{"formula": "hexagonal GaSn", "sg": "P63/mmc, No. 194", "xc": "GGA-PBEsol", "density of electronic states g(E) within roughly 0.2 eV on either side of the Fermi level [states/eV per atom]": 0.440, "average Fermi velocity [10⁵ m/s]": 10.77}
{"formula": "tetragonal Na3PO4", "sg": "I-42m, No. 121", "case": "lattice parameters set to Na3VO4 values", "xc": "GGA-PBE", "remark": "doubtful", "harmonic average of the effective mass of holes over crystal directions [m_e]": 6.248}
{"formula": "ordered W0.5Mo0.5S2", "case": "two-dimensional (2D) nanosheet", "xc": "AM05", "VBM depth below vacuum [eV]": 5.75}
{"formula": "orthorhombic Mg3FeB8", "sg": "Cmmm, No. 65", "case": "(001) plane strained biaxially by +1.5%", "xc": "PET-OMat-S (machine-learned potential)", "cell volume per atom [A^3/atom]": 9.2}
{"formula": "hexagonal Mg2Bi", "sg": "P6/mmm, No. 191", "xc": "GGA-PBEsol", "cell volume per atom [A^3/atom]": 26.0}
{"formula": "tetragonal LiAlSn2P4", "sg": "I-4, No. 82", "case": "P = 3 GPa", "xc": "PBE+D3(BJ)", "calculated Eg (direct) [eV]": 1.400}
{"formula": "BaSrPb2O6", "sg": "P4/mmm", "xc": "GGA-PBE", "remark": "doubtful", "density of electronic states g(E) within roughly 0.2 eV on either side of the Fermi level [states/eV per atom]": 0.138}
{"formula": "Na4TiP2O9", "sg": "Cmme", "xc": "r²SCAN", "cell volume per atom [A^3/atom]": 12.9}
{"formula": "WC-type MoP", "case": "(10-10) plane strained biaxially by +1%", "xc": "SevenNet-l3i5 (machine-learned potential)", "cell volume per atom [A^3/atom]": 14.7, "experimental value": "unstrained MoP (P-6m2): volume 14.35 Å³/atom (diffraction)"}
{"formula": "GeSiCSn", "sg": "Pmm2", "xc": "MACE-MPA-0 (machine-learned potential)", "remark": "doubtful: it relaxed to a cell whose proportions differ from the given one's by over 8%", "cell volume per atom [A^3/atom]": 18.1}
{"formula": "monoclinic HfSn3O8", "sg": "Pm, No. 6", "xc": "GGA-PBE", "crystal density [g cm⁻³]": 4.883, "mean distance to the closest neighbouring atom [Å]": 1.996, "unit-cell edge length a [Å]": 5.923, "lattice parameter b [Å]": 3.995, "unit-cell parameter c [Å]": 9.522, "β (conventional cell) [deg]": 90.54}
{"formula": "CoCu", "sg": "P4/nmm", "xc": "WC", "net magnetization [μ_B/atom]": 0.74}
{"formula": "trigonal KAgCl2", "sg": "P-3m1, No. 164", "xc": "r²SCAN", "electron band mass [m_e]": 0.39}
{"formula": "In3GaSb4", "sg": "R3m", "xc": "GGA-PBEsol", "density of electronic states g(E) within roughly 0.2 eV on either side of the Fermi level [states/eV per atom]": 0.044}
{"formula": "orthorhombic Li3FeN2", "sg": "Ibam, No. 72", "case": "-0.5% uniaxial deformation along [010]", "xc": "GGA-PBEsol", "calculated energy band gap [eV]": 0.00}
{"formula": "tetragonal ordered Hf0.5Zr0.5C", "sg": "P4/mmm, No. 123", "case": "uniaxial [100] strain of -4.5%, laterally clamped", "xc": "LDA", "lowest q = 0 optical phonon frequency ν_opt (minus sign if imaginary) [cm^-1]": 193.2}